Formula; Symmetry; Case; Theory; Remark; Result; experiment
MoZrP; P-62m; (0001)-plane biaxial strain: +0.8%; GGA-PBE; doubtful: it includes the strain energy of another functional's geometry; elastic strain energy -3.892 meV per atom; -
GaInPSb; Pmn21; -; GGA-PBEsol; -; atomic volume 26.5 Å3/atom; -
PbCdTe2; P3m1; -; mBJ; -; CBM effective mass 0.40 m_e; -
Mo4S3Se3Te2; Pm; -; SCAN; doubtful: it includes the strain energy of another functional's geometry; ΔH_f -0.65 eV/atom; -
TiMoS4; P-6m2; -; PBE+rVV10L; doubtful; electronic density of states near the Fermi level (within about 0.2 eV) 0.210 states/eV per atom; -
GeSe; P63mc; at 2 GPa; GGA-PBEsol; doubtful: the gap is so narrow that the bands may be inverted; CBM effective mass 1.09 m_e; -
D019 Ti3Ga; P63/mmc; +1.5% shear strain between [11-20] and [0001]; GGA-PBEsol; -; "mean nearest-neighbour (NN) spacing 2.756 angstrom; d_min(Ti–first shell) 2.747 angstrom; maximum distance from Ti to its first-shell neighbors 2.867 angstrom"; -
Al3As2Sb; Pm; -; AM05; doubtful: it includes the strain energy of another functional's geometry; ΔH_f -0.29 eV/atom; -
AgAuO; Cmme; -; r2SCAN+D4; -; atomic volume 17.4 Å3/atom; -
rutile TiO2; P42/mnm; -; GGA-PBE; -; atomic volume 10.7 Å3/atom; volume = 10.41 Å³/atom (diffraction)
NiCrAs2Se6; C2; at 4 GPa; rev-vdW-DF2; -; net spin moment 0.20 Bohr magnetons per atom; -
Li2SrNb2O7; I4/mmm; +1% biaxial strain in the (001) plane; PET-OMat-S (machine-learned potential); -; atomic volume 12.4 Å3/atom; unstrained Li2SrNb2O7 (I4/mmm): volume = 11.76 Å³/atom (diffraction)
HfTiSi2O8; P2; -; MACE-MPA-0+D3(BJ) (machine-learned potential); -; atomic volume 10.5 Å3/atom; -
Ge3Si3N8; Pm; (001)-plane biaxial strain: -0.75%; GGA-PBEsol; -; CBM effective mass 0.37 m_e; -
GaAl2PAs2; Cm; -0.75% biaxial strain in the (001) plane; GGA-PBEsol; -; CBM effective mass 0.33 m_e; -
B82 InNi2; -; -; r2SCAN meta-GGA; -; atomic volume 13.7 Å3/atom; volume = 13.56 Å³/atom (diffraction)
SnPb7; Pmm2; at 2 GPa; GGA-PBEsol; -; "lattice parameter a 4.812 angstrom; b 9.572 angstrom; unit cell dimension c 6.630 angstrom; theoretical density 8.533 g/cm3; mean nearest-neighbour (NN) spacing 2.899 angstrom; ⟨d_NN⟩ (Pb site, 4-fold coordination) 2.923 angstrom"; -
Ti2CSi; R-3m; at 2 GPa; GGA-PBE; -; atomic volume 13.0 Å3/atom; -
NiPdPt2Si4; Pm; (100)-plane biaxial strain: +1.2%; GGA-PBE; -; "electronic density of states near the Fermi level (within about 0.2 eV) 0.316 states/eV per atom; elastic strain energy 3.693 meV per atom; mean in-plane stress (negative in compression) 3.311 GPa"; -
cubic CsO4Cl; -; (001)-plane biaxial strain: +1.6%; GGA-PBE; doubtful: the result may owe much to the strain of another method's geometry; lowest optical phonon frequency at Γ (imaginary shown as negative) -56.39 cm⁻¹; -
FeNi; P4/nmm; (110)-plane biaxial strain: -1%; vdW-DF; -; net spin moment 1.57 Bohr magnetons per atom; unstrained FeNi (alloy, Fm-3m): saturation moment per atom = 1.64 μB (magnetic induction)
MoTaS4; P-6m2; (0001)-plane biaxial strain: +2%; PBE+D3(BJ); -; "lattice parameter a 3.290 angstrom; unit cell dimension c 11.95 angstrom; theoretical density 6.006 g/cm3; mean nearest-neighbour (NN) spacing 2.448 angstrom; d_min(Mo–first shell) 2.432 angstrom; maximum distance from Mo to its first-shell neighbors 2.432 angstrom"; -
wurtzite MgTe; P63mc; -; GGA-PBE; -; computed lowest direct band-gap energy E_dir 2.364 eV; band gap = 3.49 eV (β, wurtzite, direct)
PtBrCl; Cc; -; HSE06@PBE; -; computed band gap 2.05 eV; -